Calculated properties

HSE06+D3(BJ) run on Sr3Bi2Se4Te2 (R-3m) finished: calculated Eg^dir = 1.073 eV, harmonic average of the effective mass of holes over crystal directions = 0.541 m0, G_VRH = 28.65 GPa, VRH-averaged elastic modulus E = 71.10 GPa, C11 = 87.97 GPa, C12 = 22.53 GPa
r2SCAN run on V2NiAs (P21/m) finished: heat of formation = -0.30 eV atom⁻¹
PBEsol run on SrIrCo (Imma) finished: compression modulus = 119 GPa
GW (G0W0@r2SCAN) run on ordered GaTe0.125Se0.5S0.375 (P3m1) finished: calculated Eg^dir = 1.494 eV
PBEsol run on V4GaSi (P4/mmm) finished: mean atomic volume = 13.2 Å³ per atom
r2SCAN run on V6SnPb (Pm-3) finished: density = 8.580 g/cc, nearest-neighbor distance averaged over all atoms = 2.523 Å, lattice parameter along the a axis = 4.963 Å, average nearest-neighbor distance at the 12-coordinate Pb site = 2.784 Å
HSE06+D3 run on C10H10O4Te2 (P-1) finished: longest Te bond length in the first coordination shell = 2.141 Å
HSE06 run on Co3Pd2 (R-3m), ferromagnetic (11-20) planes stacked antiferromagnetically finished: magnetization M = 0.00 μ_B/atom
r2SCAN run on CoNiAs (F-43m) finished: density = 8.268 g/cc, nearest-neighbor distance averaged over all atoms = 2.324 Å, lattice parameter along the a axis = 5.368 Å, d_min(Ni–any atom) = 2.324 Å
HSE06 run on Ag7Ge (Fm-3m), biaxially strained by +1% in the (001) plane finished: electronic density of states near the Fermi level (within about 0.2 eV) = 0.304 states/eV per atom
PBEsol run on ordered Cd0.8Hg0.2S0.2Te0.8 (R3m) (remark: without LO-TO splitting) finished: highest optical phonon frequency at Γ = 263 cm⁻¹
r2SCAN run on Mg2CoCuN2 (Pmmm) finished: mean atomic volume = 12.3 Å³ per atom
r2SCAN run on ordered Rb0.5K2.5P (P3m1) finished: compression modulus = 16 GPa
r2SCAN run on Ca2Co3PdGe2P2 (C2) finished: density = 6.012 g/cc, nearest-neighbor distance averaged over all atoms = 2.406 Å, lattice parameter along the a axis = 5.660 Å, lattice parameter b = 9.837 Å, length of lattice vector c = 5.661 Å, conventional unit cell angle β = 90.47 deg
MACE-MPA-0 (machine-learned potential) run on MgScAlHfO6 (R3) finished: lowest optical phonon frequency at Γ (imaginary shown as negative) = 176.7 cm⁻¹
MACE-MPA-0 (machine-learned potential) run on CoInAl2 (Cmcm) (remark: doubtful: it relaxed to a cell whose proportions differ from the given one's by over 8%) finished: mean atomic volume = 16.0 Å³ per atom
r2SCAN run on ZrRhGa (P-62m) finished: electronic density of states near the Fermi level (within about 0.2 eV) = 0.567 states/eV per atom, G_VRH = 50.55 GPa, VRH-averaged elastic modulus E = 137.3 GPa, C11 = 248.9 GPa, C12 = 121.8 GPa, C13 = 146.4 GPa
MACE-MPA-0 (machine-learned potential) run on Dy3Li3Si2Ge (P-62m) (remark: without LO-TO splitting) finished: highest optical phonon frequency at Γ = 379 cm⁻¹
rev-vdW-DF2 run on ZrTaMo2S8 (Pmm2), biaxially strained by +1% in the (010) plane finished: mean atomic volume = 19.4 Å³ per atom
r2SCAN+rVV10+SOC run on BaAl2Ga2O7 (P63/m) finished: harmonic average of the effective mass of holes over crystal directions = 2.250 m0
BLYP run on B19 WIr finished: calculated band gap = 0.00 eV
PET-OMat-S (machine-learned potential) run on Ba2Cu2Te2Se (C2/m) finished: G_VRH = 7.52 GPa, VRH-averaged elastic modulus E = 20.92 GPa, polycrystalline Poisson's ratio ν (Hill average) = 0.391, longitudinal wave speed cL in a polycrystal = 2.849 km/s, transverse sound velocity vt of the polycrystalline aggregate = 1.205 km/s, Debye temperature ΘD from the average sound velocity = 125.5 K
PBEsol run on Ag2UO4 (Cmmm) finished: mean atomic volume = 16.0 Å³ per atom
r2SCAN+D3(BJ) run on C3H3P7S3 (P-1) finished: mean atomic volume = 16.5 Å³ per atom
r2SCAN+rVV10 run on tungsten diselenide (P-6m2), external pressure of 2 GPa finished: mean atomic volume = 20.5 Å³ per atom; vs experiment: WSe2 (P63/mmc) at ambient pressure: volume = 20.26 Å³/atom (diffraction)
HSE06 run on ScInS2 (R3m), at 3 GPa finished: calculated band gap = 0.65 eV
PBEsol run on Te3MoO12 (Pmmm) finished: mean atomic volume = 13.7 Å³ per atom
N12 run on CBrN (I4mm) (remark: doubtful) finished: harmonic average of the effective mass of holes over crystal directions = 1.849 m0
r2SCAN run on WTiCSi (R3m) finished: electronic density of states near the Fermi level (within about 0.2 eV) = 0.706 states/eV per atom, Fermi-surface average of vF = 3.850 10⁵ m/s
PBEsol run on H3GaNF3 (Aem2), biaxially strained by +1.5% in the (010) plane finished: E_strain = 0.485 meV atom⁻¹, half-trace of the in-plane stress tensor (compression negative) = 1.101 GPa
r2SCAN run on ordered In0.4Ga0.4Al0.2Sb (C222) finished: heat of formation = -0.23 eV atom⁻¹
WC run on PbCdSeTe (P3m1) finished: electron effective mass = 0.35 m0